DFT results

We ran TPSS on CaLaZn4 [F-43m] and found that its computed band gap is 0.0 eV.
When IrAl [#156] (on the lattice of NiAl) is calculated with r2SCAN meta-GGA, the resistivity from phonons at 300 K (in the basal plane) is 10.62 μΩ cm, the resistivity from phonons at 300 K (along c) is 21.43 μΩ cm, the electron-phonon coupling constant λ is 0.354 and the electrons' mean free path at 300 K is 8.132 nm.
When AuInAg$_2$ [#123] (on the lattice of AuInSn2) is calculated with DFT (PBEsol) (remark: doubtful), the mean Fermi velocity is 8.440 10⁵ m/s.
We ran DFT (PBEsol) on hcp elemental iron (+2.25% shear strain between [0001] and [1-100]) and found that its lowest optical phonon at the zone centre (negative if imaginary) is 246.4 cm⁻¹.
We ran r2SCAN meta-GGA on SrNi$_2$Si [#166] and found that its phonon-limited resistivity at 300 K is 11 μΩ cm.
When LaAu$_2$Sn$_2$ [#139] is calculated with r2SCAN meta-GGA, the density of states within about 0.2 eV of the Fermi level is 0.322 states/eV per atom.
We ran DFT (PBEsol) on AlB$_2$P$_3$ [#156] (at 8 GPa) and found that its volume is 13 Å³/atom.
When TaMo$_5$ [#10] (+2% uniaxial strain along [100]) is calculated with EAM (force field) (remark: without LO-TO splitting), the top optical phonon is 274 cm-1.
When ZnO (zinc monoxide) [#136] is calculated with SOGGA (remark: without LO-TO splitting), the top optical phonon is 573 cm-1. As measured, ZnO (P63mc) has a highest zone-centre phonon of 552 cm⁻¹ (the silent B1 mode, at 10 K, by inelastic neutron scattering, on a single crystal).
We ran r2SCAN meta-GGA on Mg$_2$RuGa [#44] and found that its energy of formation is -0.2 eV/atom.
When NbPtGe [#186] (on the lattice of ZrPtGe) is calculated with r2SCAN meta-GGA, the density of states within about 0.2 eV of the Fermi level is 1.067 states/eV per atom, the Drude plasma energy (mean over directions) is 2.969 eV, the Drude plasma energy (in the basal plane) is 2.152 eV, the Drude plasma energy (along c) is 4.144 eV, the resistivity times mean free path, ρλ (mean over directions) is 14.32 10⁻¹⁶ Ω m² and the resistivity times mean free path, ρλ (in the basal plane) is 23.44 10⁻¹⁶ Ω m².
We ran DFT (PBEsol) on HfZr$_3$CN$_3$ [#25] (remark: without LO-TO splitting) and found that its top optical phonon is 592 cm-1.
When In$_2$S (diindium sulfide) [#166] is calculated with HSE06 hybrid DFT, the computed band gap is 0.0 eV.
We ran PET-OMat-S (machine-learned potential) on TaWPd6 [Cmmm] and found that its volume is 15 Å³/atom.
When PdNi$_2$AgIn$_2$ [#65] is calculated with HSE06 hybrid DFT, the volume is 18 Å³/atom.
We ran DFT (PBEsol) on InAl$_3$B$_2$As$_6$ [#156] and found that its computed band gap is 0.0 eV.
We ran r2SCAN meta-GGA on Zr$_3$NbV$_4$Ge$_4$ [#107] and found that its lowest optical phonon at the zone centre (negative if imaginary) is 113.3 cm⁻¹.
We ran DFT (PBEsol) on SrCr2C2 [I4/mmm] (+0.5% biaxial strain in the (001) plane) and found that its net moment is 0.0 μB/atom.
When Y$_6$LuScO$_2$ [#225] is calculated with SevenNet-l3i5 (machine-learned potential), the volume is 23 Å³/atom.
When CuMnAs [#129] (-2% biaxial strain in the (001) plane) is calculated with DFT (PBEsol) (remark: not the ground state), the lattice constant a is 3.468 Å, the lattice constant c is 6.479 Å, the density is 8.241 g/cm³, the mean distance to the nearest neighbour is 2.394 Å, the shortest distance from Cu to its first shell of neighbours is 2.453 Å and the longest distance from Cu to its first shell of neighbours is 2.504 Å. When CuMnAs (P4/nmm) is measured, a = 3.82, c = 6.318 Å (film, X-ray diffraction).
We ran mBEEF on Sr$_2$LaCu [#99] (remark: doubtful) and found that its mean Fermi velocity is 2.199 10⁵ m/s.
When Sr2ZnGa3Al4 [P-4m2] is calculated with DFT (PBEsol), the energy of formation is -0.4 eV/atom.
We ran HSE12+SOC on Zn₄SSeTe₂ [No. 121] and found that its computed band gap is 2.0 eV.
When AgAuTe2 [P3m1] is calculated with HSEsol+SOC, the density of states within about 0.2 eV of the Fermi level is 0.531 states/eV per atom and the mean Fermi velocity is 6.273 10⁵ m/s.
When Mg4Au4GaSn3 [P-43m] (on the lattice of Mg4Au4Al3Ga) is calculated with DFT (PBEsol) (remark: without LO-TO splitting), the top optical phonon is 280 cm-1.
When RbNa2BN2 [I4/mmm] is calculated with DFT (PBEsol), the long-wavelength refractive index (mean over directions) is 1.837 and the birefringence (extraordinary less ordinary index) is 0.134.
We ran DFT-LDA on YScSbAsO8 [I-4m2] (remark: doubtful: it includes the strain energy of another functional's geometry) and found that its energy of mixing from YScAs2O8 and YScSb2O8 in the I-4m2 structure is -8.070 meV/atom.
We ran optB88-vdW on CdNbPt$_2$ [#123] and found that its computed band gap is 0.0 eV.
We ran r2SCAN+D3(BJ) on TiSnS$_2$Se$_2$ [#1] and found that its volume is 23 Å³/atom.
When Ba$_2$PtAu [#38] is calculated with PET-OMat-S (machine-learned potential) (remark: without LO-TO splitting), the top optical phonon is 103 cm-1.
We ran DFT (PBEsol) on TiAgZn [#187] (on the lattice of HfAgZn) and found that its density of states within about 0.2 eV of the Fermi level is 0.877 states/eV per atom and its mean Fermi velocity is 3.009 10⁵ m/s.
We ran CAM-B3LYP on delta-TaNO and found that its computed smallest direct gap is 5.920 eV. Experimentally, TaNO (C2/m) has a smallest direct gap of 2.59 eV (powder, optical).